Computed values

Q: What does optB88-vdW give for Mo2W2S3Se5 (Pm) (remark: doubtful: it includes the strain energy of another functional's geometry)?
A: The ΔH_f is -0.75 eV per atom.

Task: estimate the PET-MAD-S 1.6 (machine-learned potential) result for Hg4ZnS5 (I-4m2).
Answer: Hill shear modulus 16.92 GPa, isotropic Young's modulus in the Voigt–Reuss–Hill (VRH) scheme 46.28 GPa, C11 83.51 GPa, C12 36.37 GPa, C13 52.48 GPa and C33 75.43 GPa

Task: estimate the r2SCAN+D3(BJ) result for HfCl3 (P6_3/mcm) (under an applied pressure of 0.5 GPa).
Answer: relative volume variation -2.969 %

Q: What does PBE give for ordered Hf0.25Zr0.75O2 (P-42m) ((110)-plane biaxial strain: -3%, cell clamped out of plane)?
A: The conduction-band effective mass is 0.80 mₑ.

Task: estimate the LDA result for ordered Mg0.5Cd0.5F2 (Cmmm) (ε_biax = +3% in the (010) plane).
Answer: lowest Γ-point phonon frequency excluding acoustic modes (imaginary reported as negative) 60.78 cm⁻¹

Q: What does HSE06 give for TiSi3O8 (R3m)?
A: The computed bandgap is 6.08 eV.

Q: What does GFN1-xTB (tight binding) give for BiTe (Fm-3m) (ε_biax = +1% in the (110) plane)?
A: The lowest Γ-point phonon frequency excluding acoustic modes (imaginary reported as negative) is 154.2 cm⁻¹.

Task: estimate the PET-OMat-S (machine-learned potential) result for wurtzite CdO (P63mc) (+3% biaxial strain in the (11-20) plane, other dimensions held) (remark: without LO-TO splitting).
Answer: maximum zone-center phonon frequency (no LO-TO splitting) 395 cm⁻¹
Measurements on unstrained CdO (rocksalt, Fm-3m) find a highest zone-centre phonon of 262 cm⁻¹ (infrared measurements).

Q: What does HSE06@PBE give for ZrAl2BaO6 (R32)?
A: The computed bandgap is 4.98 eV.

Task: estimate the LAK result for Co2PtAl2 (I4/mmm) (on the lattice of Co2CuAl2).
Answer: density of states within about 0.2 eV of the Fermi energy 0.387 states/eV per atom, spin polarization ratio near the Fermi energy -19.22 % and largest on-site spin moment 1.622 Bohr magnetons

Task: estimate the PBEsol result for InAlN2 (Cm) (remark: doubtful).
Answer: static dielectric constant 10.9

Q: What does r2SCAN+D3(BJ) give for CdLiH2 (P4/mmm)?
A: The density of states within about 0.2 eV of the Fermi energy is 0.164 states/eV per atom and the average Fermi velocity is 9.133 10⁵ m/s.